FeLiF3 (Cmc21), -1.2% isotropic strain within the (001) plane | LDA | max. atomic spin moment ms 3.535 μ_B | E_strain 1.681 meV per atom | average in-plane stress (tensile positive) -1.738 GPa
NiSrSi2O6 (C2/c) | PBE+U | max. atomic spin moment ms 1.810 μ_B
9R-MnBaO3 | LDA+U (remark: not the ground state) | max. atomic spin moment ms 2.964 μ_B; vs expt.: MnBaO3 (P63/mmc): ordered moment = 1.31 μB (for Mn, 1.7 K, neutron powder diffraction)
Ga2Mn2Lu2O9 (Pbam) | r²SCAN | max. atomic spin moment ms 3.690 μ_B
Ba2NiSn2O7 (P1) | r²SCAN | max. atomic spin moment ms 1.680 μ_B
V2AlO4 (Fd-3m), relaxed from Imma | WC (remark: not the ground state; doubtful: the cell's symmetry or starting geometry may have kept it from a lower structure) | max. atomic spin moment ms 1.716 μ_B
NbRu2PbO6 (P4/mmm) | HSE | max. atomic spin moment ms 0.764 μ_B
BaNiF4 (Cmc21) | RPBE | max. atomic spin moment ms 1.704 μ_B; vs expt.: ordered moment = 1.96 μB (orthorhombic, for Ni, 4.2 K)
ilmenite-type TiMnO3 | PBE+U | max. atomic spin moment ms 4.588 μ_B; vs expt.: ordered moment = 4.55 μB (for Mn, at 4.2 K, by neutron diffraction)
barium monoferrite (BaFe2S4) (I4/m), +1% uniaxial strain along [100] | GGA-PBE | max. atomic spin moment ms 2.598 μ_B | E_strain 0.139 meV per atom | applied uniaxial stress (σ > 0 for tension) 0.249 GPa
WNiCa2O6 (Fm-3m) | r²SCAN | max. atomic spin moment ms 1.671 μ_B; vs expt.: WNiCa2O6 (P21/c): ordered moment = 1.94 μB (for Ni, at 10 K, by neutron diffraction, on a powder)
CoSbO4 (I-4m2), (100)-plane biaxial strain: +1.6%, cell clamped out of plane | GGA-PBEsol (remark: doubtful) | max. atomic spin moment ms 0.929 μ_B
VLiF3 (R-3) | PBE+U | max. atomic spin moment ms 2.579 μ_B
MoGdO4Br (P-1) | PBE+U | max. atomic spin moment ms 6.850 μ_B
MnCrEu2Sb4 (Imm2) | GGA-PBE | max. atomic spin moment ms 6.741 μ_B
rock-salt NiO | HSE (remark: not the ground state) | max. atomic spin moment ms 1.732 μ_B; vs expt.: ordered moment = 1.77 μB (for Ni)
AgMnInF6 (P321) | r²SCAN | max. atomic spin moment ms 4.630 μ_B
CsMnZn3F9 (P-6c2) | r²SCAN | max. atomic spin moment ms 4.630 μ_B
NaNiMnO4 (Imma) | PBE+U | max. atomic spin moment ms 3.180 μ_B
PtCoK2F6 (P4/mmm) | WC | max. atomic spin moment ms 2.530 μ_B
Sn3CuO4 (Fmm2) | r2SCAN+rVV10 | max. atomic spin moment ms 0.570 μ_B
GaCo2Hf2 (P4/mbm) | GGA-PBE | max. atomic spin moment ms 0.000 μ_B
BiMn2CuTe4 (Cm), +3% isotropic strain within the (010) plane | GGA-PBE | max. atomic spin moment ms 4.168 μ_B | E_strain 9.463 meV per atom | average in-plane stress (tensile positive) 1.583 GPa
Bi4Mn4Ti5 (R3m) | GGA-PBE | max. atomic spin moment ms 2.540 μ_B
FeMnP2O6 (Cm), at the lattice parameters of MnFeAs2O6 | GGA-PBE | max. atomic spin moment ms 3.598 μ_B
Li2MnV3O8 (R3m), at 2 GPa, started as R3 | LAK | max. atomic spin moment ms 4.261 μ_B | enthalpy relative to the R3m phase 0.00 meV per atom
Zn4MnS5 (P3m1) | GGA-PBE | max. atomic spin moment ms 4.198 μ_B
Ni2BaP2O8 (R-3) | revPBE | max. atomic spin moment ms 1.593 μ_B; vs expt.: ordered moment = 2 μB (for Ni, 4.2 K, neutron diffraction)
HfFe2BaO6 (P4/mmm) | HSE | max. atomic spin moment ms 3.889 μ_B
MnZrPb2O6 (P4mm) | PBE+U | max. atomic spin moment ms 3.100 μ_B
MnBaSb2 (I4/mmm), -1.5% axial strain in the [110] direction | GGA-PBEsol | max. atomic spin moment ms 3.599 μ_B | E_strain 1.484 meV per atom | applied uniaxial stress (σ > 0 for tension) -1.067 GPa; vs expt.: MnBaSb2 (I4/mmm): ordered moment = 3.95 μB (for Mn, at 4 K, by neutron diffraction, on a single crystal)
NiAs-type MnSe (P63/mmc), +1% isotropic strain within the (0001) plane | GGA-PBE | max. atomic spin moment ms 3.958 μ_B | E_strain 0.928 meV per atom | average in-plane stress (tensile positive) 1.075 GPa